compound; symmetry; functional; result; experiment
Tb2Ni2Zn; Immm; r²SCAN, with independent particles; "extinction coefficient k of the film at 248 nm 1.98; film refractive index at 248 nm 1.32"; -
Zr2(PO4)2(SO4); Pc; r²SCAN+rVV10; average volume per atom 14.4 A^3/atom; -
tetragonal PbTeO3; -; r²SCAN; "volumetric mass density 7.37 g/cm^3; energy above the convex hull of competing phases -10 meV per atom; atomization energy per atom 3.94 eV atom⁻¹"; PbTeO3 (matthiasweilite, triclinic, P-1): density 7.314 g/cm³ (X-ray density)
Bi3O2S3; I4/mmm; r²SCAN+rVV10; average volume per atom 20.5 A^3/atom; volume 20.31 Å³/atom (diffraction)